{"compound": "ZrTiN2", "space_group": "P4/mmm", "system": "-1.5% uniaxial strain along [001]", "method": "MACE-MPA-0 (machine-learned potential)", "mean atomic volume [Å3/atom]": 11.0}
{"compound": "LiGaMo2O8", "space_group": "P-1", "system": "-3.6% biaxial strain in the (010) plane", "method": "DFT-PBEsol", "mean atomic volume [Å3/atom]": 12.4, "observed": "unstrained LiGaMo2O8 (P-1): volume 12.93 Å³/atom (293 K, diffraction)"}
{"compound": "Ba2SnTiO6", "space_group": "P4/mmm", "system": "-2% biaxial strain in the (001) plane", "method": "DFT-PBE", "mean atomic volume [Å3/atom]": 13.6}
{"compound": "Mg3CdF8", "space_group": "P2/m", "method": "DFT-PBE", "mean atomic volume [Å3/atom]": 12.7}
{"compound": "T2-V5B2Si", "system": "-1% biaxial strain in the (001) plane", "method": "DFT-PBEsol", "mean atomic volume [Å3/atom]": 10.8, "observed": "unstrained V5B2Si (I4/mcm): volume 11.38 Å³/atom (diffraction)"}
{"compound": "indium nitride", "method": "GFN1-xTB (tight binding)", "mean atomic volume [Å3/atom]": 17.4, "observed": "volume 15.39 Å³/atom (diffraction)"}
{"compound": "InGaP2", "space_group": "P3m1", "system": "-1% uniaxial strain along [1-100]", "method": "PET-MAD-S 1.6 (machine-learned potential)", "mean atomic volume [Å3/atom]": 22.8}
{"compound": "wurtzite InAs", "space_group": "P63mc", "method": "DFT-PBEsol", "mean atomic volume [Å3/atom]": 28.2, "observed": "InAs (F-43m): volume 27.79 Å³/atom (diffraction)"}